Compound, Symmetry, Case, Method, Remark, Result, experimental value
Ga4Al2SbAs5, P3m1, "Be substituting for Al (site 2 of 2), 12.5% Be", DFT (LDA), doubtful, net spin moment of the cell 0.000 μB; largest spin moment on one atom 0.000 μB, -
C1 Si7, Amm2, "neutral Si-on-C antisite, 32-atom simulation cell", DFT-PBE, -, mean outward shift of the defect site's first shell of neighbours 0.314 Å; largest shift of a host atom 0.330 Å, -
diamond cubic Si, Fd-3m, "(111) surface, 12.6 Å film, hydrogen-capped", DFT-PBE, -, electron affinity 3.78 eV, -
ordered CdS0.75Se0.25, Cm, "(010) slab, slab thickness = 4.2 Å", PBE0@PBE, -, calculated band gap 3.89 eV, -
F2 La1 N2 V1, Imma, "(110) slab, slab thickness = 8.0 Å", PW91, -, surface energy 0.62 J/m², -
Ca1 Pd2 Zn3, Cmmm, -, PET-OMat-S (machine-learned potential), -, shear modulus (Hill average) 37.54 GPa; Young's modulus (Hill average) 98.08 GPa; highest zone-centre vibration of the computed cell 233.5 cm⁻¹; energy of mixing from CaPd5 and CaZn5 in the P6/mmm structure -273.7 meV/atom; Poisson's ratio (Hill average) 0.306; longitudinal speed of sound in a polycrystal 4.399 km/s, -
Fe1 Ni1, R-3m, "neutral Fe vacancy, 32-atom simulation cell", DFT-PBE, -, mean outward shift of the defect site's first shell of neighbours -0.036 Å; largest shift of a host atom 0.048 Å, -
marcasite-type iron diphosphide, -, -, DFT-r2SCAN, -, formation energy -0.43 eV per atom, formation enthalpy = -52.8 kcal/mol (298 K)
nickel diantimonide, Pnnm, -, r2SCAN+rVV10, -, volume 20.9 Å³ per atom, volume = 20.95 Å³/atom (diffraction)
Co1 Ge6 Ir2 Mn3, Cmmm, -, DFT (LDA), doubtful: it includes the strain energy of another functional's geometry, energy of mixing from MnCoGe2 and MnIrGe2 in the P6/mmm structure -15.18 meV/atom, -
La1 Nb2 O8 Y1, C2, "Ti atom occupying a Nb lattice site (site 2 of 2), 1 out of 4", r2SCAN+D3(BJ), -, calculated widest gap near the Fermi level 3.918 eV; calculated gap between filled and empty levels 0.028 eV, -
Al2 Li1 Pd1, Fm-3m, "Ni atom occupying a Pd lattice site, with 25% nickel", MS2, doubtful, density of states within about 0.4 eV of the Fermi level 0.218 states/eV per atom, -